First-principles data

HSE predicts that CsMoAsO6 (P43) has a calculated band-gap energy of 3.3 eV.
r2SCANh gives PtSnS (Pmn21) a calculated band-gap energy of 0.4 eV.
HSE gives (NF4)(HF2) (I-4m2) a calculated band-gap energy of 5.3 eV.
HSE predicts that Na2TiWO6 (R3) has a calculated band-gap energy of 5.4 eV.
HSE predicts that Pb2BiO2 (P21/m) has a calculated band-gap energy of 0.9 eV.
HSE predicts that LiHgB3O6 (P-1) has a calculated band-gap energy of 4.6 eV.
HSE predicts that AlSbTe (Pnma) has a calculated band-gap energy of 1.5 eV.
As measured, BaMn2Sb2 (I4/mmm) has a band gap of 0.41 eV (tetragonal ThCr2Si2-type, four-probe electrical resistivity). HSE gives BaMn2Sb2 (I4/mmm) a calculated band-gap energy of 0.8 eV.